First-principles data

With DFT (PBE), we obtain for C3Si3N8 (Pm) (remark: doubtful: it includes the strain energy of another functional's geometry) a formation energy per atom of -0.09 eV per atom.
With hybrid DFT (HSE06), we obtain for O2 Ti1 (P3₂21) a computed Eg^dir of 5.149 eV. Experimentally, O2 Ti1 (anatase, I41/amd) has a smallest direct gap of 3.5 eV.
Calculations on Cr1 Mo1 Nb1 (P3m1) with WC yield a density of states N(E) averaged over approximately EF ± 0.2 eV of 0.593 states/eV per atom and a mean magnitude of the group velocity on the Fermi surface of 6.384 10⁵ m/s.
Calculations on C1 N3 Nb1 W3 (Cm) with DFT (PBEsol) yield a V/N of 10.3 Å³/atom.
With SevenNet-0 (machine-learned potential), we obtain for Co1 Cu2 (P3̄m1) (at 4 GPa) a V/N of 11.1 Å³/atom.
Calculations on Ge1 Li8 O8 Si1 (Amm2) with SevenNet-0 (machine-learned potential) yield a V/N of 9.7 Å³/atom.
Calculations on Ba1 Cr1 Mn1 O4 (Pmn2₁) with DFT (r2SCAN) yield a magnetic moment per atom of 0.00 μ_B/atom.
Calculations on Ba1 O6 Sr1 Zr2 (R3m) with HSEsol yield a computed Eg^dir of 4.692 eV.
With DFT (PBE), we obtain for YSc4GaN6 (P4mm) (on the lattice of YSc4InN6) a computed Eg^dir of 0.149 eV.
With DFT (r2SCAN), we obtain for Hf1 N3 Nb1 Zr1 (P3m1) a formation energy per atom of -1.73 eV per atom.
With HSE06@PBE, we obtain for Li2MgTa2O7 (I4/mmm) a computed Eg^dir of 4.623 eV.
With PBE0, we obtain for B20 RuSi (-0.75% biaxial strain in the (001) plane) (remark: doubtful: the step to a band edge, which was taken from another method's bands, may not hold here) a computed band gap Eg of 1.39 eV. In experiments on unstrained RuSi (P213), the band gap is 0.26 eV (electrical transport).
With MACE-MPA-0 (machine-learned potential), we obtain for Al1 Co8 Ta3 (P3m1) a formation energy per atom of -0.24 eV per atom.
With DFT (PBEsol), we obtain for Lu2 O3 (Ia3̄) a crystal density of 9.632 g cm⁻³ and an avg. NN distance rNN of 2.188 Å. Measurements on it find a density of 9.4 g/cm³ (powder).
With DFT (PBEsol), we obtain for Al1 As1 In1 Sb1 (Pmm2) (on the lattice of InAlPSb) a G_VRH of 27.07 GPa and a VRH-averaged elastic modulus E of 71.94 GPa.
With DFT (r2SCAN), we obtain for MnSeO5 (C2/c) a largest atomic spin magnetic moment of 3.160 Bohr magnetons.
With DFT (PBE), we obtain for RuNiSi4 (R-3m) a crystal density of 5.267 g cm⁻³, an avg. NN distance rNN of 2.375 Å, a lattice constant a of 3.902 Å, a lattice parameter c of 19.52 Å and a mean distance d_avg of the 8 nearest atoms from the Ni site of 2.378 Å.
With DFT (r2SCAN), we obtain for Hf3ZrC3O (Pmmm) a density of states N(E) averaged over approximately EF ± 0.2 eV of 0.183 states/eV per atom.
Calculations on S3 Se5 Ta4 (Pm) with PBE+D3(BJ) yield a lattice constant a of 5.851 Å, a lattice constant b of 3.376 Å, a lattice parameter c of 12.52 Å, a crystal density of 8.155 g cm⁻³, an avg. NN distance rNN of 2.516 Å and a β angle of the conventional unit cell of 90.51 deg.
With SevenNet-l3i5 (machine-learned potential), we obtain for C2 Hf1 Si1 (P6₃mc) a formation energy per atom of -0.03 eV per atom.
Calculations on Ba2 O6 Ti1 Zr1 (Fm3̄m) with DFT (PBE) yield a V/N of 14.0 Å³/atom.
Calculations on a sheet of InS (+2.4% biaxial strain in its plane) with DFT (PBEsol) yield an avg. NN distance rNN of 2.536 Å, a distance between the outermost atomic planes of 5.053 Å, a shortest center-to-vertex distance in the S coordination polyhedron of 2.536 Å and a maximum distance from S to its first-shell neighbors of 2.536 Å.
With rev-vdW-DF2, we obtain for Hf3SnS8 (P-3m1) a conduction-band effective mass of 0.58 m_0.
Calculations on H1 Li1 O1 (Cmcm) with PBE+D3 yield a V/N of 7.6 Å³/atom. Experiment gives H1 Li1 O1 (P4/nmm) a volume of 9.08 Å³/atom (diffraction).